Simulation summary

When monoclinic tungsten trioxide (#14) (+4.5% shear strain between [010] and [001]) is calculated with HISS, the hole effective mass m_h* harmonically averaged over directions is 1.623 m₀.
We ran HSE06 on L12 TiPd3 (#221) (+2.4% biaxial strain in the (111) plane, other dimensions held) and found that its min. optical phonon freq. at Γ (imag. as negative) is 84.62 cm-1.
When rhombohedral In3 Te4 (#166) (-3% uniaxial strain along [0001]) is calculated with r2SCAN+D3(BJ), the mean ε_trans is 0.592 %.
We ran PBEsol on rhombohedral Be1 Cu4 S5 (#160) (+1% biaxial strain in the (11-20) plane, other dimensions held) and found that its theoretical bandgap is 0.0 eV.
When LiLaTi2O6 (Amm2) is calculated with mBJ (remark: doubtful), the hole effective mass m_h* harmonically averaged over directions is 1.520 m₀.
When rhombohedral Cd4 Hg1 S1 Se4 (#160) (on the lattice of HgZn4SSe4) is calculated with r2SCAN, the CBM effective mass is 0.09 m₀.
When monoclinic SrAl2O4 (strontium aluminate) (#4) (-1% biaxial strain in the (010) plane) is calculated with r2SCAN, the unit-cell parameter a is 5.116 Å, the lattice parameter b is 8.884 Å, the unit-cell edge length c is 8.368 Å, the D_calc is 3.597 g/cm3, the average nearest-neighbor distance is 1.857 Å and the d_min(O–first shell) is 1.737 Å. Experiment gives SrAl2O4 (P21) a = 8.444, b = 8.822, c = 5.16 Å (298 K, powder diffraction, on the paper's own axes).
When trigonal Cd1 Cl6 Cs1 In1 (#149) is calculated with PBEsol, the volume is 33 Å3/atom.